First-principles data

| Compound | Space group | System | Method | Volume [Å³ per atom] | measured |
|---|---|---|---|---|---|
| Ba2SrNb3O9 | P-3m1 | - | MACE-MPA-0 (machine-learned potential) | 14.1 | - |
| Pt3In5Al | P3m1 | under uniaxial strain of -1.5% in the [0001] direction | PBEsol | 20.8 | - |
| YPtBi | F-43m | under uniaxial strain of +0.8% in the [001] direction | PBEsol | 24.6 | - |
| TlAlO2 | Fd-3m | - | PBEsol | 16.0 | TlAlO2 (R-3m): volume = 14.90 Å³/atom (diffraction) |
| Ge5SnN8 | Pm | - | PET-OMat-S (machine-learned potential) | 13.4 | - |
| NaCu2 | Fd-3m | - | AM05 | 15.2 | - |
| Ni2AgCuAl2 | Amm2 | +1.2% (001) biaxial strain | AM05 | 15.2 | - |
| PbSiGe2 | R3m | - | PBEsol | 26.3 | - |